Computed values

Task: estimate the r2SCAN result for the (11-20) surface plane of Li2TaSbO6 (R-3) (7.8 Å slab).
Answer: calculated band gap 2.78 eV

Task: estimate the LDA result for a 2D slab of H4MgMnO4 (remark: not the ground state).
Answer: ionization potential 1.39 eV

Task: estimate the PBEsol result for a lead-for-aluminum substitution in AlB2 (aluminum boride) (P6/mmm) (1-in-18 replacement).
Answer: density of states within about 0.4 eV of the Fermi level 0.117 states/eV per atom

Task: estimate the r2SCAN+rVV10 result for a (110)-cut slab of InP (indium phosphide) (ca. 10 Å thick, outermost phosphorus exchanged for nitrogen).
Answer: electron affinity 4.72 eV

Task: estimate the r2SCAN result for a neutral Mg interstitial in Mg7La (P4/mmm) (under +2% of biaxial strain in the (001) plane, 64-atom cell, La-rich) (remark: doubtful: it includes the strain energy of another functional's geometry).
Answer: formation energy 2.49 eV

Task: estimate the PBE0 result for SrBiO2Cl (Cmcm).
Answer: calculated band gap 5.23 eV
As measured, SrBiO2Cl (Cmcm) has a band gap of 3.5 eV (powder).

Q: What does PBEsol give for the (001) surface plane of B20 RuGe (P213) (12.2 Å slab) (remark: doubtful: it includes the strain energy of another functional's geometry)?
A: The surface energy is 1.94 J/m2.

Task: estimate the PBEsol result for ordered Hf0.5Ti0.5Si2 (C2/m).
Answer: volume 14.9 Å³/atom

Q: What does AM05 give for the (001) surface plane of PdBiSb (palladium bismuth antimonide) (P-1) (19.0 Å slab)?
A: The surface energy is 0.45 J/m2.

Q: What does PBEsol give for a sheet of NbWS2Se2 (under +1.6% of biaxial strain in its plane)?
A: The density of states within about 0.4 eV of the Fermi level is 0.446 states/eV per atom.

Q: What does LDA give for the (11-20) surface of In2Ga3P5 (R3m) (4.0 Å film) (remark: doubtful: it includes the strain energy of another functional's geometry)?
A: The surface energy is 0.71 J/m2.

Q: What does r2SCAN give for a neutral gallium self-interstitial in GaBBi2 (P3m1) (36-atom host supercell)?
A: The density of states within about 0.4 eV of the Fermi level is 0.244 states/eV per atom.

Q: What does PBEsol give for a neutral germanium-on-platinum antisite (next to 2 Ge, 6 Pt and 2 Si) in ordered Pt2Ge0.25Si0.75 (C2/m) (24-atom supercell, referenced to the pure elements)?
A: The formation energy is 2.28 eV.

Task: estimate the PBE result for the (100) surface plane of alpha-WP2 (11.2 Å slab).
Answer: density of states within about 0.2 eV of the Fermi level 0.470 states/eV per atom

Task: estimate the LDA result for Al substituting for Si (site 2 of 5) in SiC (P3m1) (1 in 20).
Answer: calculated widest gap near the Fermi level 1.575 eV and calculated gap between filled and empty levels 0.000 eV
As measured, undoped SiC (6H, P63mc) has a band gap of 3.02 eV (indirect).

Task: estimate the PBEsol result for a 2D slab of BiSbSe2Te (R3m) (2-layer-thick film).
Answer: calculated smallest direct gap 0.533 eV
Experimentally, bulk BiSbSe2Te (alloy, R-3m) has a band gap of 0.16 eV (300 K, onset of infrared transmittance).

Task: estimate the rev-vdW-DF2 result for a sheet of CrSBr (Pmmn) (2 layers).
Answer: ionization potential 5.88 eV

Q: What does HSE06 give for Pb4SnTe5 (lead tin telluride) (R-3m)?
A: The calculated band gap is 0.98 eV.
In experiments on Pb0.8Sn0.2Te (alloy, Fm-3m), the band gap is 0.21 eV (300 K, p-type, electrolyte contact, near-surface region, capacitance-voltage extrapolation).

Task: estimate the r2SCAN result for BaSrMgWO6 (F-43m) (remark: doubtful: the cell and its end members may not have kept one structure).
Answer: energy of mixing from Ba2MgWO6 and Sr2MgWO6 in the Fm-3m structure 9.127 meV/atom

Q: What does r2SCAN give for In4PN3 (P-43m)?
A: The shear modulus (Hill average) is 44.76 GPa, the Young's modulus (Hill average) is 118.6 GPa, the energy of mixing from InP and InN in the F-43m structure is 133.4 meV/atom, the Poisson's ratio (Hill average) is 0.325, the Vickers hardness (empirical estimate) is 6.758 GPa and the longitudinal speed of sound in a polycrystal is 5.284 km/s.

Task: estimate the PBE result for a niobium-for-titanium substitution (site 2 of 3) in ordered Zr0.25Ti0.75Si (Pm) (1-in-12 replacement).
Answer: density of states within about 0.4 eV of the Fermi level 0.409 states/eV per atom

Task: estimate the PBE result for the (001) surface plane of Ba2TiO4 (barium titanium oxide) (I4/mmm) (6.7 Å slab).
Answer: ionization potential 3.31 eV

Q: What does HSE06@PBE give for the (100) surface of ZnO (P42/mnm) (5.5 Å film)?
A: The electron affinity is 3.71 eV.
Experiment gives ZnO (P63mc) an electron affinity of 4.17 eV.

Q: What does LDA give for the (001) surface plane of NiWO4 (nickel tungsten oxide) (P2/c) (7.3 Å slab)?
A: The largest spin moment on one atom is 1.437 μB.